We ran rev-vdW-DF2 on TiFe2Co2Au [Imm2] (-1% biaxial strain in the (001) plane) (remark: doubtful) and found that its mean density of states in a window of roughly ±0.2 eV centred on EF is 0.815 states/eV per atom, its spin polarization around the Fermi energy is -41.66 % and its largest local spin magnetic moment μ_spin is 2.227 μB. When Hf3PdAg2 [P4/mmm] is calculated with r2SCAN+D3(BJ)-ATM, the mean density of states in a window of roughly ±0.2 eV centred on EF is 1.060 states/eV per atom. When Mg3Ir2RhSi3 [P-62m, #189] is calculated with HSE12s+SOC, the mean density of states in a window of roughly ±0.2 eV centred on EF is 0.332 states/eV per atom. When Zr5Al [Cmmm, #65] (at the lattice parameters of Zr5In) is calculated with PBEsol (remark: doubtful: the average over energy may be far from the value at the Fermi level itself, and can even change the other way), the mean density of states in a window of roughly ±0.2 eV centred on EF is 1.142 states/eV per atom. We ran SOGGA on NiAs-type AuSn and found that its mean density of states in a window of roughly ±0.2 eV centred on EF is 0.318 states/eV per atom and its mean carrier speed at the Fermi energy is 11.32 10⁵ m/s. When Y3Rh2Ag [P4/mmm, #123] is calculated with r2SCAN+rVV10, the mean density of states in a window of roughly ±0.2 eV centred on EF is 0.578 states/eV per atom. When Rh2AgGe [P4/mmm, #123] is calculated with PBEsol, the mean density of states in a window of roughly ±0.2 eV centred on EF is 0.653 states/eV per atom, the mean carrier speed at the Fermi energy is 2.830 10⁵ m/s, the G_Hill is 48.03 GPa, the Hill Young's modulus EH is 133.7 GPa, the c11 is 333.6 GPa and the c12 is 101.6 GPa. We ran HSE06 on Pt3Si2 [R-3m] and found that its mean density of states in a window of roughly ±0.2 eV centred on EF is 0.412 states/eV per atom. When CaPd3Au2 [P6/mmm, #191] is calculated with r2SCAN, the mean density of states in a window of roughly ±0.2 eV centred on EF is 0.442 states/eV per atom, the intraband plasma frequency ωp (isotropic average) is 4.564 eV, the free-carrier plasma energy in the ab plane is 3.922 eV, the ωp ∥ c is 5.631 eV, the product of resistivity and electron mean free path, averaged over directions is 15.16 10⁻¹⁶ Ω m² and the (ρλ)_ab is 17.44 10⁻¹⁶ Ω m². In experiments on unstrained TiN (Fm-3m), the plasma energy is 7 eV. We ran r2SCAN on TiN (titanium mononitride) (under +2.4% shear between [001] and [110]) and found that its mean density of states in a window of roughly ±0.2 eV centred on EF is 0.406 states/eV per atom, its mean carrier speed at the Fermi energy is 7.252 10⁵ m/s, its intraband plasma frequency ωp (isotropic average) is 7.849 eV, its product of resistivity and electron mean free path, averaged over directions is 6.000 10⁻¹⁶ Ω m², its ΔE vs. the undeformed cell is 3.159 meV/atom and its σ_shear is 4.337 GPa. We ran PBEsol on Ir2CuZn4 [Cmmm, #65] (at the lattice parameters of Ir2AuZn4) and found that its mean density of states in a window of roughly ±0.2 eV centred on EF is 0.273 states/eV per atom. We ran r2SCAN on Cu3AsSe3S [R3m, #160] (under an applied pressure of 1 GPa) and found that its mean density of states in a window of roughly ±0.2 eV centred on EF is 0.338 states/eV per atom. When YCuSn [P63mc] is calculated with PBEsol, the mean density of states in a window of roughly ±0.2 eV centred on EF is 0.162 states/eV per atom. We ran PBEsol on B2 nickel monoaluminide [Pm-3m, #221] (under uniaxial strain of +2% in the [110] direction) and found that its mean density of states in a window of roughly ±0.2 eV centred on EF is 0.421 states/eV per atom, its mean carrier speed at the Fermi energy is 6.916 10⁵ m/s, its ΔE vs. the undeformed cell is 3.708 meV/atom and its uniaxial tensile stress (negative in compression) is 4.929 GPa. We ran WC on MgCdAg2 [Fm-3m] and found that its mean density of states in a window of roughly ±0.2 eV centred on EF is 0.261 states/eV per atom and its mean carrier speed at the Fermi energy is 13.72 10⁵ m/s. We ran PBEsol on IrCuAl2 [Cmme, #67] and found that its mean density of states in a window of roughly ±0.2 eV centred on EF is 0.080 states/eV per atom. In the lab, CeCuGe (P63/mmc) shows an ordered moment of 1.11 μB (for Ce, 1.5 K, neutron powder diffraction). We ran HSE06 on CeCuGe [P63/mmc, #194] and found that its mean density of states in a window of roughly ±0.2 eV centred on EF is 0.136 states/eV per atom, its spin polarization around the Fermi energy is 46.36 % and its largest local spin magnetic moment μ_spin is 1.000 μB. When VAg3 [Pm-3m, #221] is calculated with HSE06, the mean density of states in a window of roughly ±0.2 eV centred on EF is 0.383 states/eV per atom, the spin polarization around the Fermi energy is 11.42 % and the largest local spin magnetic moment μ_spin is 3.024 μB. When CoAgSn4 [P4/mmm, #123] (at the lattice parameters of CoCuSn4) is calculated with mBEEF, the mean density of states in a window of roughly ±0.2 eV centred on EF is 0.383 states/eV per atom. We ran r2SCAN on KAgSbCl6 [C2, #5] (remark: doubtful: the average over energy may be far from the value at the Fermi level itself, and can even change the other way) and found that its mean density of states in a window of roughly ±0.2 eV centred on EF is 0.601 states/eV per atom. When Y2ZrN3 [P-3m1, #164] (under an applied pressure of 8 GPa) is calculated with r2SCAN, the mean density of states in a window of roughly ±0.2 eV centred on EF is 0.177 states/eV per atom. When ScZrSnN [P63mc, #186] is calculated with MS2, the mean density of states in a window of roughly ±0.2 eV centred on EF is 0.387 states/eV per atom. We ran rVV10 on NbBrCl [P3m1, #156] (at the lattice parameters of VBrCl) (remark: doubtful: a missing or small moment may come from starting with too little spin, or none) and found that its mean density of states in a window of roughly ±0.2 eV centred on EF is 0.838 states/eV per atom and its mean carrier speed at the Fermi energy is 3.824 10⁵ m/s. We ran r2SCAN-L on Co2ZrGe2 [I4/mmm, #139] ((110) plane strained biaxially by +0.8%) and found that its mean density of states in a window of roughly ±0.2 eV centred on EF is 0.608 states/eV per atom.